Calculated properties

## Zn₃MgSe₃Te in R3m, no. 160, (112̄0) surface plane, 6.2 Å slab
HSE06 hybrid DFT results
remark: doubtful: the k-points may have missed a band edge, or a crossing of bands
electron affinity (EA): 3.23 eV

## yttrium iron germanide YFeGe in I4/mmm, no. 139, (100) surface plane, 4.0 Å slab
HSE06 hybrid DFT results
theoretical energy band gap: 0.00 eV

## sodium erbium chloride Na₃ErCl₆ in P2₁/c, no. 14
HISS results
largest atomic spin magnetic moment: 2.986 μ_B

## tungsten titanium vanadium carbide WTi₂VC₄ in C2/m, no. 12, (010) surface plane, 7.5 Å slab
HSEsol results
remark: doubtful: it includes the strain energy of another functional's geometry
surface energy: 3.65 J m-2

## scandium carbide Sc₄C₃ in I4̄3d, no. 220, Ti-for-Sc substitution (TiSc), 1 of 32 replaced
r2SCAN meta-GGA results
substitution energy: 0.52 eV

## WGeAs in C2/m, neutral Ge interstitial, 36-atom cell, from the pure elements
DFT-LDA results
remark: doubtful: it includes the strain energy of another functional's geometry
E_form: 3.48 eV

## TiCr2 in Fd-3m, La substituting for Ti, 1 in 8
MS1 results
density of states within about 0.4 eV of the Fermi energy: 0.761 states/eV per atom

## Mg3Al2Se6 in R3
r2SCAN meta-GGA results
unit-cell parameter a: 7.148 Å
lattice constant c: 19.70 Å

## FrVTe2 in C2/c, (001) surface, 5.6 Å film
PBEsol+SOC results
total magnetic moment per atom: 0.50 μB/atom

## strontium ruthenium lead oxide SrRuPb₂O₆ in P2₁/c, no. 14, (001) surface plane, 4.1 Å slab
SevenNet-l3i5 (machine-learned potential) results
surface energy: 0.53 J m-2

## indium gallium aluminum nitride InGa₆AlN₈ in P3m1, no. 156, neutral N monovacancy (VN) (site 3 of 8), 48-atom supercell
HSE06 hybrid DFT results
remark: doubtful: the moment doesn't fit the electron count, so bands are partly filled on this k-mesh
theoretical widest DOS gap near the Fermi level E_F: 1.490 eV
theoretical ε(lowest unoccupied) − ε(highest occupied): 0.000 eV
M_tot per cell: 0.500 μ_B
largest atomic spin magnetic moment: 0.063 μ_B

## ordered Ta₀.₉₃₇₅Nb₀.₀₆₂₅ in Cmmm, no. 65, Mo-for-Ta substitution (MoTa) (site 2 of 7), 1 of 45 replaced
DFT (PBEsol) results
density of states within about 0.4 eV of the Fermi energy: 1.306 states/eV per atom

## hexagonal perovskite Ta₄Ba₅O₁₅, Re-for-Ta substitution (ReTa) (3-fold site), 1 of 4 replaced
PBE0 results
remark: doubtful: the run may have ended in a false, metastable or unconverged electronic or spin state
theoretical widest DOS gap near the Fermi level E_F: 2.145 eV
theoretical ε(lowest unoccupied) − ε(highest occupied): 0.000 eV
experiment: undoped Ta4Ba5O15 (P-3m1): band gap = 3.98 eV (powder, UV-vis diffuse reflectance)

## Ga₄Zr₈CN₃ in P3̄m1, no. 164, neutral N monovacancy (VN) (site 1 of 2), 48-atom supercell, elemental reference states
DFT-LDA results
remark: doubtful: it includes the strain energy of another functional's geometry
E_form: 5.38 eV

## ordered SnS₁.₅Te₀.₅ in C2/m, no. 12
HSE06+D3 results
theoretical energy band gap: 1.17 eV

## thallium chloride TlCl in Fm3̄m, no. 225
DFT (PBEsol) results
heat of formation: -0.96 eV atom⁻¹
experiment: TlCl (Pm-3m): formation enthalpy = -204.1 kJ/mol (298 K)

## TiNb₂ intermetallic in I4/mmm, no. 139, Hf-for-Ti substitution (HfTi), 1 of 9 replaced
PET-OMAD-S (machine-learned potential) results
substitution energy: 0.10 eV

## magnesium scandium copper germanide Mg₃Sc₃CuGe₂ in P6̄2m, no. 189, (101̄0) surface plane, 12.1 Å slab
r2SCAN meta-GGA results
average distance from each atom to its closest neighbor: 2.706 Å
slab thickness d between the centres of the outermost atoms: 10.70 Å
shortest interatomic contact: 2.626 Å

## Ti2SiMoC4 in P3m1, neutral Ti-on-Mo antisite (site 2 of 2), 48-atom cell
DFT (PBEsol) results
density of states within about 0.4 eV of the Fermi energy: 0.381 states/eV per atom

## Ag₃Al₅ intermetallic in P2/m, no. 10, neutral Al-on-Ag antisite (AlAg) (next to 5 Ag and 7 Al), 32-atom supercell
SCAN+rVV10 results
density of states within about 0.4 eV of the Fermi energy: 0.296 states/eV per atom

## Au3Sn2Sb, (110) film, about 13 Å thick (on the ordered crystal's own axes), with Ge for the outermost Sn
MS-B86bl results
WF: 4.56 eV

## AlIn₅PSb₅ in P1, no. 1, neutral Al-on-In antisite (AlIn) (site 1 of 5), 36-atom supercell
HSE06 hybrid DFT results
theoretical widest DOS gap near the Fermi level E_F: 0.429 eV
theoretical ε(lowest unoccupied) − ε(highest occupied): 0.429 eV

## potassium sodium indium bromide K₂NaInBr₄ in P2/m, no. 10, Pb-for-Na substitution (PbNa), 1 of 4 replaced
DD-r²SCANH results
remark: doubtful
theoretical widest DOS gap near the Fermi level E_F: 2.685 eV

## VTc intermetallic in Pm3̄m, no. 221, (110) surface plane, 6.3 Å slab
r2SCAN meta-GGA results
surface energy: 3.27 J m-2